DFT (r2SCAN) predicts that MnHfC [P-62m, no. 189] (biaxially strained by -1.6% in the (0001) plane) has an εzz (z normal to the (0001) plane) of 0.872 %.
DFT (PBEsol) predicts that Ba3S [Cmme, no. 67] has an atomic volume of 42.1 Å^3/atom.
optB88-vdW gives VCu2AgSe4 [P-42m, no. 111] a calculated energy band gap of 0.67 eV.
r²SCAN+rVV10 predicts that Ge2Sb4SeTe7 [Pm] (+1.12% shear strain between [010] and [001]) has a nearest-neighbor distance averaged over all atoms of 2.945 Å, a distance from germanium to the closest atom in its first coordination shell of 2.811 Å and a longest Ge–neighbour distance in the first coordination sphere of 2.816 Å.
MS0 gives layered double perovskite Bi2CdCs4Cl12 an E_f of -1.59 eV per atom.
r²SCAN+D3(BJ) gives C9H5F3MoO3 [P1, no. 1] (P = 2 GPa) (remark: doubtful) an orientationally averaged effective hole mass (harmonic average) of 7.818 m₀.
Measurements on FeB (Pnma) find a volume of 8.23 Å³/atom (300 K, diffraction). DFT (PBEsol) gives beta-FeB an atomic volume of 7.7 Å^3/atom.
PBEsol+DMFT predicts that Ti5Co6Ta [Cmmm, no. 65] has a calculated energy band gap of 0.00 eV.
vdW-DF3-opt1 predicts that Al4CuNiRh2 [Amm2, no. 38] has a N(E) within ~0.2 eV of EF of 0.383 states/eV per atom.
PET-OMat-S (machine-learned potential) gives WMg2O5 [Cmcm, no. 63] (remark: without LO-TO splitting) a highest-frequency Γ mode without LO–TO splitting of 850 1/cm.
In experiments on unstrained Ni0.5Pt0.5 (alloy, Fm-3m), the ordered moment is 0.28 μB (for Ni, magnetic diffuse neutron scattering). HISS gives PtNi [P2/m, no. 10] (uniaxial strain ε = +3% along [001]) a N(E) within ~0.4 eV of EF of 0.310 states/eV per atom, a spin polarisation near the Fermi level of -22.16 % and a largest local spin magnetic moment μ_spin of 1.344 μ_B.
DFT (PBEsol) predicts that Au2HfSe3 [C2/m] has an E_f of -0.57 eV per atom.